strontium calcium lead telluride SrCaPb2Te4 [Cmmm]; r²SCAN; atomic volume: 35 Å3/atom
Sr12Ag2TlIn [Cmmm]; PBEsol; electronic density of states near the Fermi level (within about 0.4 eV): 0.963 states/eV per atom
C10H24Cu2N4O8 [P-1]; r2SCAN+D4 (remark: not the ground state; doubtful); electron effective mass m*: 5.35 m₀
Rb2NaBi intermetallic [P6_3/mmc]; r²SCAN; elastic tensor component C13: 6.03 GPa; elastic tensor component C33: 20.49 GPa; elastic tensor component C44: 6.74 GPa; Poisson's ratio from the Hill-averaged bulk and shear moduli: 0.237; longitudinal acoustic velocity (polycrystalline average): 2.436 km/s; polycrystalline shear wave velocity: 1.429 km/s
wolframite InO4Ta; PBEsol (remark: doubtful: two programs disagree under PBEsol); k (193 nm): 1.560
SrMgPt4Sn2 intermetallic [R-3m], +0.5% uniaxial deformation along [0001]; PET-OMAD-S (machine-learned potential); atomic volume: 20 Å3/atom
calcium scandium oxide Ca3Sc2O6 [I4/mmm], lattice fixed to that of Ca3Al2O6; HSE06 (remark: doubtful); electron effective mass m*: 1.16 m₀
Hf4SSe9Zr [Cm]; rev-vdW-DF2; enthalpy of formation: -1.4 eV/atom
scheelite-type BaMoO4 [I4_1/a], -3% uniaxial deformation along [100]; HSE06; unit-cell parameter c: 12.89 Å; mass per unit volume: 4.926 g cm⁻³; ⟨dNN⟩: 1.925 Å; shortest Ba–X distance (X in the first shell): 2.745 Å; first-shell Ba bond distance (max.): 2.790 Å; mean strain normal to the load axis: 1.133 %; vs experiment: unstrained BaMoO4 (I41/a): density 4.975 g/cm³ (298 K); unstrained BaMoO4 (scheelite, I41/a): a = 5.56, c = 12.76 Å
As2Se3, sheet, -1.2% biaxial strain in its plane; r²SCAN; ⟨dNN⟩: 2.461 Å; thickness d from the bottommost to the topmost atom: 6.060 Å; shortest Se–X distance (X in the first shell): 2.411 Å; first-shell Se bond distance (max.): 2.919 Å
C3Ge2Ta5 [R-3m]; r²SCAN; mass per unit volume: 13.33 g cm⁻³; ⟨dNN⟩: 2.302 Å; unit cell dimension a: 3.211 Å; unit-cell parameter c: 45.45 Å; mean Ge-site bond distance (CN = 12): 2.957 Å
Ti4MoWSe2Te10 [Cm]; MGGAC; calculated electronic band gap: 0.0 eV
Zr3NiLiCuAl3 [P-62c], at 3 GPa; PBEsol; electronic density of states near the Fermi level (within about 0.4 eV): 0.637 states/eV per atom
indium gallium phosphide InGaP2 [Pmm2]; PET-OMat-S (machine-learned potential) (remark: doubtful: the cell is unstable against strain in DFT); Voigt–Reuss–Hill shear modulus: 20.93 GPa; E_Hill: 56.20 GPa; Poisson's ratio from the Hill-averaged bulk and shear moduli: 0.342; longitudinal acoustic velocity (polycrystalline average): 4.061 km/s; polycrystalline shear wave velocity: 1.988 km/s; elastic-constant Debye temperature TD: 247.8 K
magnesium manganese mercury telluride MgMn2Hg2Te5 [Cm]; PET-OMat-S (machine-learned potential); bulk modulus B: 36 GPa
CaGe2O6Zn [R-3]; HSE06; bulk modulus B: 123 GPa
Ti3Ga2 intermetallic [P4/mbm]; HSE03; electronic density of states near the Fermi level (within about 0.2 eV): 0.880 states/eV per atom; Voigt–Reuss–Hill shear modulus: 77.06 GPa; E_Hill: 193.5 GPa; elastic tensor component C11: 238.6 GPa; elastic tensor component C12: 56.72 GPa; elastic tensor component C13: 113.1 GPa
Na2S3Sb2Se [R-3m]; MS-B86bl (remark: doubtful); harmonic mean of the directional hole effective masses: 1.051 m₀
InBN2 [P-3m1]; LDA; enthalpy of formation: 0.3 eV/atom
Al5PSb4 [R3m], ε_biax = +1.5% in the (0001) plane, all other strains zero; LDA (remark: doubtful: the gap is so narrow that the bands may be inverted); harmonic mean of the directional hole effective masses: 0.176 m₀
BaAl2HfO6 [P4/mmm]; LAK; atomic volume: 11 Å3/atom
lanthanum rhodium telluride La3RhTe2 [I4/mmm]; PET-OMat-S (machine-learned potential); atomic volume: 32 Å3/atom
RhPd4Zn5 intermetallic [P4/mmm]; WC; electronic density of states near the Fermi level (within about 0.2 eV): 0.276 states/eV per atom
C38-type AlGeMn, +1% uniaxial deformation along [100]; TASK; electronic density of states near the Fermi level (within about 0.2 eV): 0.412 states/eV per atom; spin polarization P close to the Fermi level: -29.12 %; highest spin moment of any atom: 3.159 μB; vs experiment: unstrained AlGeMn (P4/nmm): ordered moment 1.4 μB (powder, for Mn, neutron diffraction)